When MgZn2O3 in P3m1, No. 156 is calculated with SevenNet-0 (machine-learned potential), the volume is 12 A^3/atom.

We ran PET-OMat-S (machine-learned potential) on Na2Pd3Ni3Ge4 in P6/mmm, No. 191 (uniaxial [0001] strain of +1%) and found that its volume is 17 A^3/atom.

When ScInAl2N4 in I-4, No. 82 ((001) in-plane biaxial strain of +1%) is calculated with LDA, the volume is 12 A^3/atom.

As measured, WO3 (P21/c) has a volume of 13.22 Å³/atom (diffraction). We ran LDA on ReO3-type tungstic oxide (remark: doubtful) and found that its volume is 13 A^3/atom.

We ran PET-MAD-S 1.6 (machine-learned potential) on 3R delafossite CuYO2 and found that its volume is 15 A^3/atom.

In the lab, unstrained NiWO4 (P2/c) shows a volume of 10.65 Å³/atom (diffraction). When NiWO4 in P2/c (+2.4% uniaxial strain along [100]) is calculated with PBE, the volume is 11 A^3/atom.

We ran PBE on V3Sb2 in R-3m, No. 166 ((0001) in-plane biaxial strain of -1%) and found that its volume is 18 A^3/atom.

Measurements on PtS (P42/mmc) find a volume of 18.36 Å³/atom (diffraction). We ran SCAN on PtS in P42/mmc and found that its volume is 18 A^3/atom.

Experiment gives unstrained CuHgSBr (Pmma) a volume of 23.77 Å³/atom (diffraction). We ran PET-MAD-S 1.6 (machine-learned potential) on CuHgSBr in Pmma, No. 51 ((100) in-plane biaxial strain of +1%) and found that its volume is 24 A^3/atom.

When RbWO3 in Pm-3m, No. 221 is calculated with PBEsol, the volume is 12 A^3/atom.

We ran MACE-MPA-0 (machine-learned potential) on CaCuOS in Pmmm, No. 47 (under 10 GPa pressure) and found that its volume is 15 A^3/atom.

When Sr2HfTiO6 in I4/m, No. 87 is calculated with PET-MAD-S 1.6+D3(BJ) (machine-learned potential), the volume is 13 A^3/atom.

Experiment gives unstrained Zr2Ni (I4/mcm) a volume of 18.32 Å³/atom (diffraction). We ran EAM (force field) on C16 Zr2Ni ((100) in-plane biaxial strain of +3%) and found that its volume is 18 A^3/atom.

When Y2BiTaO7 in Imma, No. 74 is calculated with MACE-MPA-0 (machine-learned potential), the volume is 14 A^3/atom.

Experiment gives SrSe (Fm-3m) a volume of 30.23 Å³/atom (diffraction). We ran PBEsol on rock-salt strontium monoselenide in Fm-3m, No. 225 and found that its volume is 30 A^3/atom.

As measured, Si3N4 (P63/m) at ambient pressure has a volume of 10.42 Å³/atom (diffraction). When beta-trisilicon tetranitride (under 7.5 GPa pressure) is calculated with r²SCAN, the volume is 10 A^3/atom.